## Cs8WMo3O16 [Pm, #6]
hybrid DFT (HSE06) results
calculated minimum direct band gap: 6.33 eV
calculated SOC-corrected band gap: 6.33 eV
density ρ: 4.39 g/cm3
energy relative to competing phases: 0 meV/atom

## Cs2BeS2 [Ibam, #72]
hybrid DFT (HSE06) results
calculated minimum direct band gap: 4.00 eV

## KAgSe [P-6m2]
hybrid DFT (HSE06) results
calculated minimum direct band gap: 1.09 eV

## PbFCl-type lanthanum sulfofluoride
hybrid DFT (HSE06) results
calculated minimum direct band gap: 2.41 eV
measured: band gap 2.8 eV (optical absorption edge)

## NaMg2AlTe4 [I-4]
HSEsol results
calculated minimum direct band gap: 2.71 eV
calculated SOC-corrected band gap: 2.45 eV
density ρ: 3.78 g/cm3
energy relative to competing phases: 47 meV/atom

## RbZn2(BO3)Br2 [R32, #155]
hybrid DFT (HSE06) results
calculated minimum direct band gap: 5.37 eV
measured: optical gap 5.79 eV (UV absorption edge)

## Li2V2O5(SO4) [Cc, #9]
r2SCAN+U results
calculated minimum direct band gap: 2.24 eV

## HgBe2CrF6 [C2/m]
r2SCAN+U results
calculated minimum direct band gap: 2.49 eV

## Ra2BiTaO6 [R-3]
hybrid DFT (HSE06) results
calculated minimum direct band gap: 3.79 eV
density ρ: 9.61 g/cm3
energy relative to competing phases: 6 meV/atom

## La3SnSe3 [C2, #5]
hybrid DFT (HSE06) results
calculated minimum direct band gap: 0.53 eV

## Cs2AuIF8 [Immm, #71]
hybrid DFT (HSE06) results
calculated minimum direct band gap: 3.32 eV

## thallium bismuth disulfide [R-3m, #166]
hybrid DFT (HSE06) results
calculated minimum direct band gap: 0.83 eV
measured: band gap 0.4 eV

## lithium metaniobate [C2/m, #12]
hybrid DFT (HSE06) results
calculated minimum direct band gap: 4.54 eV
measured: LiNbO3 (R3c): smallest direct gap 4.0 eV (single crystal, 298 K, direct transition)

## K2PtI5 [P4/m]
hybrid DFT (HSE06) results
calculated minimum direct band gap: 0.64 eV

## CsBeAlP2 [I-4m2, #119]
DFT (r2SCAN) results
calculated minimum direct band gap: 1.67 eV

## (PH3Cl2)(ICl) [P-1]
r2SCAN+D4 results
calculated minimum direct band gap: 2.36 eV

## BaSc2F8 [C2/m, #12]
hybrid DFT (HSE06) results
calculated minimum direct band gap: 8.06 eV

## carbonyl sulphide [R3m, #160]
hybrid DFT (HSE06) results
calculated minimum direct band gap: 6.08 eV

## MnVO4 [I41md, #109]
hybrid DFT (HSE06) results
calculated minimum direct band gap: 2.10 eV
density ρ: 5.01 g/cm3

## Cs3Cd2F7 [P4/mmm]
hybrid DFT (HSE06) results
calculated minimum direct band gap: 6.70 eV

## magnesium fluoroborate [P21, #4]
hybrid DFT (HSE06) results
calculated minimum direct band gap: 10.51 eV

## RbIn4I5 [P4/mmm, #123]
hybrid DFT (HSE06) results
calculated minimum direct band gap: 2.10 eV

## platinic bromide [P2/c, #13]
hybrid DFT (HSE06) results
calculated minimum direct band gap: 2.00 eV

## silicon(IV) sulfide [P21/c, #14]
hybrid DFT (HSE06) results
calculated minimum direct band gap: 4.17 eV

## RbMnF4 [P21/c, #14]
r2SCAN+U results
calculated minimum direct band gap: 2.12 eV

## Cr3F7 [C2/m, #12]
r2SCAN+U results
calculated minimum direct band gap: 2.04 eV

## NaAgS [P4222, #93]
hybrid DFT (HSE06) results
calculated minimum direct band gap: 2.86 eV

## CsRb2As [P63mc, #186]
hybrid DFT (HSE06) results
calculated minimum direct band gap: 0.69 eV

## lithium hexafluoroarsenate(V) [R-3, #148]
hybrid DFT (HSE06) results
calculated minimum direct band gap: 8.39 eV

## BaSiN2 [C2/c]
hybrid DFT (HSE06) results
calculated minimum direct band gap: 3.67 eV
density ρ: 4.95 g/cm3
energy relative to competing phases: 139 meV/atom
measured: BaSiN2 (Cmce): optical gap 4.1 eV (roughly, at an unstated temperature)

## Ca2Fe2O5 [Ima2]
r2SCAN+U results
calculated minimum direct band gap: 2.29 eV

## Ca2PdN2 [Immm]
HSEsol results
calculated minimum direct band gap: 2.07 eV
density ρ: 5.37 g/cm3
energy relative to competing phases: 178 meV/atom